Calculated properties

crystal  symmetry  system  functional  remark  result  measured
CuS  C2/c  -  PET-MAD-S 1.6 (machine-learned potential)  -  shear modulus (Hill average) 21.13 GPa; Young's modulus (Hill average) 56.77 GPa; Poisson's ratio (Hill average) 0.343; longitudinal speed of sound in a polycrystal 4.260 km/s; transverse speed of sound in a polycrystal 2.082 km/s; elastic Debye temperature 274.7 K  -
ordered SnS0.25Se0.75  C2/m  uniaxially strained by -2.4% along [001]  MS0  -  calculated band gap 0.00 eV  unstrained SnS0.25Se0.75 (alloy, Pnma): band gap = 0.94 eV (300 K)
ordered Hg0.6Zn0.4S  R3m  +2% (11-20) biaxial strain  HSE06  -  lattice constant c 51.05 Å; density 6.168 g/cm³; mean distance to the nearest neighbour 2.465 Å; shortest distance from S to its first shell of neighbours 2.359 Å; longest distance from S to its first shell of neighbours 2.565 Å; strain normal to the (11-20) plane -1.780 %  -
C10H4Cl2N4S4  P21/c  -  LDA  -  mean electron mass 1.44 m_e  -
AgGaCl3Br  P1  -  r2SCAN  -  elastic Debye temperature 97.72 K  -
Au2SO3  P2_1/c  -  HSE06  -  calculated band gap 2.48 eV  -
CoPd2K2S4  Fmmm  alternating spin-up and spin-down (100) planes  PBEsol  -  net moment 0.00 μB/atom  -
Mg2SnZnO4  P2/m  -  r2SCAN  -  energy of formation -1.92 eV/atom  -
Zr5Zn2C3  R-3m  -  optB86b-vdW  doubtful: it includes the strain energy of another functional's geometry  energy of formation -0.68 eV/atom  -
MnC2N2S2  C2/m  parallel (FM) spin order  PBEsol+SOC  -  largest spin moment on one atom 4.289 μB; largest orbital moment on one atom, in size 0.001 μB  MnC2N2S2 (C2/m): ordered moment = 4.02 μB (for Mn, 1.5 K, neutron powder diffraction)
YNiCuZn  R3m  +2% uniaxial strain along [11-20]  SOGGA11  -  volume 18.6 Å³/atom  -
BNH2  P43212  at 0.5 GPa  rVV10  -  hole mass (harmonic mean over directions) 5.001 m_e  -
V7Cr6  R-3m  +3% biaxial strain in the (0001) plane  MACE-MPA-0 (machine-learned potential)  -  volume 13.2 Å³/atom  -
Nb2CaS6  C2/m  uniaxially strained by -3% along [100]  HSE06  -  longest distance from Nb to its first shell of neighbours 2.790 Å; mean transverse strain 1.098 %  -
PtPdMnO6  P-31m  -  HSE06  not the ground state  largest spin moment on one atom 3.185 μB  -
Li2HgGeS2Se2  Fmm2  -2% biaxial strain in the (001) plane  PBEsol  -  volume 22.1 Å³/atom  -
Mn3TaZr2  P4/mmm  at the lattice parameters of Ti2TaMn3  PBEsol  doubtful  largest spin moment on one atom 0.000 μB  -
Cu2Mg2Ba3As4  P-3m1  -  TASK  -  calculated smallest direct gap 1.329 eV  -
Mo2Ti2CN  Imm2  -4.5% (100) biaxial strain  optB88-vdW  -  volume 12.1 Å³/atom  -
Mo6Ta  R-3m  -  r2SCAN  -  density 11.27 g/cm³; mean distance to the nearest neighbour 2.713 Å; lattice constant a 4.485 Å; lattice constant c 19.19 Å; shortest distance from Mo to another atom 2.691 Å  -
Au8Fe3  C2/m  alternating spin-up and spin-down (010) planes  mBEEF  -  density of states within about 0.4 eV of the Fermi level 0.549 states/eV per atom; largest spin moment on one atom 3.363 μB  -
1T-NbSe2  P-3m1  -  r2SCAN+D3(BJ)  -  density of states within about 0.2 eV of the Fermi level 0.592 states/eV per atom; mean Fermi velocity 4.605 10⁵ m/s  -
CdCsSbP2  C2/m  -  PBEsol  -  density of states within about 0.2 eV of the Fermi level 0.104 states/eV per atom  -
Ca8Bi3PO2  Amm2  -  MACE-MPA-0 (machine-learned potential)  without LO-TO splitting  top optical phonon 351 cm-1  -
Heusler SnCuNi2  -  shear strain of +3% between the [110] and [001] directions  v2-sregTM  -  density of states within about 0.2 eV of the Fermi level 0.537 states/eV per atom; mean Fermi velocity 6.221 10⁵ m/s  -
Sr2Pd4As3Sb  P-4m2  -  PBEsol  -  volume 20.3 Å³/atom  -
ordered Mg0.8Zn0.2Se0.2Te0.8  I-4m2  -  PBEsol  -  calculated band gap 1.77 eV  -
Mg6Ba2Si2Ge  Cm  -  r2SCAN  -  density 3.190 g/cm³; mean distance to the nearest neighbour 2.872 Å; lattice constant a 16.93 Å; lattice constant b 9.219 Å; lattice constant c 8.464 Å; β of the conventional cell 120.0 °  -
AgSrBaSb  F-43m  -  r2SCAN+rVV10  -  calculated smallest direct gap 0.767 eV  -
C6H6N2OSe2  P2_1  at the lattice parameters of C6H6N2OS2  AK13  -  hole mass (harmonic mean over directions) 2.993 m_e  -
ordered Zn2Sn0.5Si0.5O4  P3m1  -  optPBE-vdW  -  volume 12.1 Å³/atom  -
Zn3La4  R-3  -  PBEsol  -  density of states within about 0.4 eV of the Fermi level 1.103 states/eV per atom; shear modulus (Hill average) 16.09 GPa; Young's modulus (Hill average) 43.28 GPa; elastic constant C11 71.90 GPa; elastic constant C12 34.82 GPa; elastic constant C13 31.18 GPa  -